{"formula": "KPtO6I", "sg": "P312", "xc": "MACE-MPA-0 (machine-learned potential)", "energy of formation [eV/atom]": -0.90}
{"formula": "CaCl6Mn", "sg": "R-3", "xc": "PBEsol+U+SOC", "largest spin moment on one atom [μB]": 3.376, "largest orbital moment on one atom, in size [μB]": 0.001}
{"formula": "Pb3Rb2Te5", "sg": "C2/m", "xc": "PET-MAD-S 1.6 (machine-learned potential)", "shear modulus (Hill average) [GPa]": 9.04, "Young's modulus (Hill average) [GPa]": 23.47, "Poisson's ratio (Hill average)": 0.298, "longitudinal speed of sound in a polycrystal [km/s]": 2.315, "transverse speed of sound in a polycrystal [km/s]": 1.242, "elastic Debye temperature [K]": 120.2}
{"formula": "CuInSe3Zn", "sg": "Cm", "xc": "PBEsol0", "computed band gap [eV]": 1.51}
{"formula": "dizirconium silicide (Zr2Si)", "sg": "I4/mcm", "case": "+1.5% [001] uniaxial strain", "xc": "rMS-RPBEl", "density of states within about 0.2 eV of the Fermi level [states/eV per atom]": 0.571, "energy relative to the unstrained cell [meV/atom]": 2.831, "uniaxial stress, positive in tension [GPa]": 2.916}
{"formula": "PtSi4", "sg": "Ccce", "case": "pressurized to 5 GPa", "xc": "r2SCAN", "longest distance from Pt to its first shell of neighbours [Å]": 2.489, "change in volume [%]": -3.173}
{"formula": "Cu7V", "sg": "Fm-3m", "xc": "HISS", "net moment [μB/atom]": 0.36}
{"formula": "O5Ti4", "sg": "I4/m", "case": "+2% isotropic strain within the (001) plane", "xc": "HSE12s", "volume [Å³/atom]": 10.1}
{"formula": "cubic Laves phase Fe2La", "xc": "r2SCAN", "bulk modulus [GPa]": 79}
{"formula": "AlAs3In5Sb3", "sg": "Amm2", "xc": "PBEsol", "lattice constant a [Å]": 17.26, "lattice constant b [Å]": 5.716, "lattice constant c [Å]": 5.933, "density [g/cm³]": 6.760, "mean distance to the nearest neighbour [Å]": 2.790}
{"formula": "Cu8AgAu", "sg": "P2/m", "xc": "HSE06", "elastic Debye temperature [K]": 268.6}
{"formula": "BaIn6Si2", "sg": "P4/mmm", "xc": "HSE03+SOC", "volume [Å³/atom]": 26.2}
{"formula": "CrCu5", "sg": "P4/mmm", "xc": "PBEsol", "remark": "not the ground state; doubtful", "energy of formation [eV/atom]": 0.12}
{"formula": "Cu2NiSn", "sg": "R3m", "xc": "HSE06", "density of states within about 0.2 eV of the Fermi level [states/eV per atom]": 0.320}
{"formula": "YFe2Sn2", "sg": "I4/mmm", "xc": "v2-sregTM", "density of states within about 0.2 eV of the Fermi level [states/eV per atom]": 0.475, "spin polarisation near the Fermi level [%]": -16.67, "largest spin moment on one atom [μB]": 2.680}
{"formula": "Cd7HgS6Se2", "sg": "P3m1", "xc": "PBEsol", "volume [Å³/atom]": 25.6}
{"formula": "Hf2RuTi", "sg": "P4/mmm", "case": "+0.75% isotropic strain within the (001) plane", "xc": "MACE-MPA-0 (machine-learned potential)", "volume [Å³/atom]": 18.5}
{"formula": "GaGeMn", "sg": "P4/nmm", "case": "biaxially strained by +2% in the (001) plane, cell otherwise fixed", "lab value": "unstrained GaGeMn (P4/nmm): net moment 0.553 μB/atom (at 4.2 K, from the saturation magnetisation)", "xc": "PBEsol", "net moment [μB/atom]": 0.56}
{"formula": "TiWCSi", "sg": "R3m", "case": "on the lattice of ZrWCSi", "xc": "SOGGA11", "density of states within about 0.2 eV of the Fermi level [states/eV per atom]": 0.582, "mean Fermi velocity [10⁵ m/s]": 3.126}
{"formula": "In4P2BiSb", "sg": "Pm", "case": "Pm order with 83% unlike pairs", "xc": "PBEsol", "volume [Å³/atom]": 30.5}
{"formula": "Bi3FeO7", "sg": "C2221", "xc": "PBEsol+DMFT", "remark": "not the ground state", "largest lasting moment of a d shell in the paramagnet [μB]": 3.015, "largest instantaneous moment of a d shell [μB]": 3.260}
{"formula": "SnZnSe2", "sg": "P3m1", "case": "at 2 GPa", "xc": "rev-vdW-DF2", "remark": "doubtful: the gap is so narrow that the bands may be crossed or inverted", "computed band gap [eV]": 0.12}
{"formula": "CH7P7O4", "sg": "Pc", "xc": "r2SCAN+D3(BJ)", "volume [Å³/atom]": 14.4}
{"formula": "Hg2Zn2S3Te", "sg": "R3m", "case": "on the lattice of Cd2Zn2S3Te", "xc": "HSE06", "computed band gap [eV]": 0.00}
{"formula": "MnOs6Ga", "sg": "P-6m2", "case": "on the lattice of MnNi6Ga", "xc": "LDA", "density of states within about 0.2 eV of the Fermi level [states/eV per atom]": 0.741}
{"formula": "Pt3Ag7", "sg": "C2/m", "case": "-0.75% biaxial strain in the (001) plane", "xc": "PET-OMAD-S (machine-learned potential)", "volume [Å³/atom]": 15.9}
{"formula": "CdCl4K2", "sg": "C2/m", "xc": "SevenNet-0+D3(BJ) (machine-learned potential)", "lowest optical phonon at the zone centre (negative if imaginary) [cm⁻¹]": 61.98}
{"formula": "AlAsGaP", "sg": "P3m1", "xc": "WC", "volume [Å³/atom]": 21.9}
{"formula": "MgSeTe4Zn4", "sg": "R3m", "xc": "r2SCAN", "computed band gap [eV]": 1.18}
{"formula": "O8PbSn3", "sg": "Pm", "case": "-2% isotropic strain within the (001) plane", "xc": "LDA", "onset of strong absorption (10 per μm) [eV]": 2.372, "reflectance at 589 nm [%]": 18.83, "refractive index at 589 nm": 2.472, "extinction coefficient at 589 nm": 0.355, "refractive index at 193 nm": 2.183, "extinction coefficient at 193 nm": 0.578}
{"formula": "Hf3ZrCu4", "sg": "P4/mmm", "xc": "PBEsol", "volume [Å³/atom]": 16.4}
{"formula": "Mn2Np", "sg": "Fd-3m", "xc": "PBEsol", "remark": "doubtful", "volume [Å³/atom]": 13.2}